{"formula": "rhombohedral TiBi2PbO6", "sg": "R3", "case": "-1% biaxial strain parallel to (0001)", "xc": "DFT-PBEsol", "remark": "without LO-TO splitting", "ω_max(Γ) [1/cm]": 612}
{"formula": "trigonal Mo2TiHfCN3", "sg": "P3m1", "xc": "revTPSS", "DOS near E_F (about ±0.2 eV) [states/eV per atom]": 0.666}
{"formula": "BaPbZr2O6", "sg": "Pmm2", "case": "+1% uniaxial strain along [010]", "xc": "SevenNet-0 (machine-learned potential)", "strain energy [meV atom⁻¹]": 0.938, "uniaxial tensile stress (negative in compression) [GPa]": 1.904}
{"formula": "β-Si3N4", "sg": "P6_3/m", "case": "under uniaxial strain of +3% in the [0001] direction", "xc": "DFT-HSE06", "theoretical minimum direct band gap [eV]": 5.479, "observed": "unstrained Si3N4 (cubic spinel, Fd-3m): band gap = 4.8 eV (powder, soft X-ray absorption and emission spectroscopy)"}
{"formula": "α-CoI2", "sg": "P-3m1", "xc": "r2SCAN+rVV10", "remark": "not the ground state", "minimum optical phonon frequency ω_min at the Γ point (imaginary modes negative) [1/cm]": 73.05}
{"formula": "tetragonal Al2YScO6", "sg": "P4/mmm", "case": "pressure: 20 GPa", "xc": "DFT-PBEsol", "volume [Å³/atom]": 9.0}
{"formula": "HfZrNb2O8", "sg": "P2/m", "case": "+0.8% uniaxial strain along [001]", "xc": "PET-OMat-S (machine-learned potential)", "volume [Å³/atom]": 10.9}
{"formula": "rhombohedral Ru2ScY4Mg", "sg": "R-3m", "xc": "DFT-PBEsol", "DOS near E_F (about ±0.2 eV) [states/eV per atom]": 1.012}
{"formula": "LiAlVO4", "sg": "Imma", "xc": "PBE+U", "a-axis length [Å]": 5.785, "b lattice parameter [Å]": 5.904, "unit cell dimension c [Å]": 8.170}
{"formula": "tetragonal CoFeCeGe2", "sg": "I-4m2", "case": "+2% biaxial strain parallel to (001)", "xc": "DFT-PBE", "remark": "doubtful", "DOS near E_F (about ±0.2 eV) [states/eV per atom]": 1.262}
{"formula": "β-GaS", "case": "+1.5% biaxial strain parallel to (0001)", "xc": "PBE+D3(BJ)", "strain energy [meV atom⁻¹]": 3.616, "half-trace of the in-plane stress tensor (compression negative) [GPa]": 1.899}
{"formula": "tetragonal Ga5CoY", "sg": "P4/mmm", "xc": "DFT-PBE", "DOS near E_F (about ±0.2 eV) [states/eV per atom]": 0.296}